Compound, Space group, Case, Theory, Result, observed
tetragonal Sn2SeTe, P4/mmm, using the Ge2SeTe cell parameters, DFT-PBEsol, minimum optical phonon frequency ω_min at the Γ point (imaginary modes negative) 27.04 cm⁻¹, -
Na2CO3, C2/m, "+3% biaxial strain in the (010) plane, other dimensions held", GLLB-SC, electron effective mass 0.67 m₀, -
GaN, -, -, GFN1-xTB (tight binding), V/N 13.0 Å³ per atom, volume = 11.52 Å³/atom (diffraction)
rhombohedral B6N5P, R3, "(0001) plane strained biaxially by -3.6%, remaining dimensions unchanged", DFT-PBE, electron effective mass 0.40 m₀, -
trigonal Ta2Mo4CN5, P3m1, -, PET-OMat-S (machine-learned potential), Hill shear modulus 196.3 GPa; Young's modulus (Voigt–Reuss–Hill average) 491.7 GPa; C11 507.8 GPa; C12 202.9 GPa; C13 220.4 GPa; C33 711.7 GPa, -
hexagonal HfC, P63/mmc, starting prototype: NiAs, DFT-PBE, longitudinal wave speed cL in a polycrystal 5.734 km/s; aggregate shear-wave velocity VS 3.356 km/s; Debye temperature from elastic constants 468.4 K, "HfC (Fm-3m): Debye temperature = 553 K (from elastic constants, per gram-atom basis, average or preferred value)"
cubic CoV2, Fm-3m, -, DFT-PBE, density of states N(E) averaged over approximately EF ± 0.2 eV 1.750 states/eV per atom; mean Fermi speed 2.392 10⁵ m/s, -
rhombohedral LiBiTiSnO6, R3, +2.25% [11-20] uniaxial strain, PET-OMat-S (machine-learned potential), V/N 12.6 Å³ per atom, -
rhombohedral Cu6P3As, R-3m, -, DFT-PBEsol, V/N 15.4 Å³ per atom, -
cubic perovskite CsCaF3, Pm-3m, -, PBE0@PBE, calculated band-gap energy 10.21 eV, -
2H-Si, -, -, Tersoff (force field), Hill shear modulus 51.96 GPa; Young's modulus (Voigt–Reuss–Hill average) 132.4 GPa; C11 172.3 GPa; C12 69.26 GPa; C13 51.78 GPa; C33 189.8 GPa, "Si (Fd-3m): shear modulus = 66.2 GPa, Young's modulus = 163 GPa (single crystal, listed for {111} crack plane)"
orthorhombic Sn3HfO8, Cmmm, using the Sn3GeO8 cell parameters, DFT-PBE, mean nearest-neighbor separation 2.041 Å; average Hf-site bond length (6 nearest neighbors) 2.053 Å, -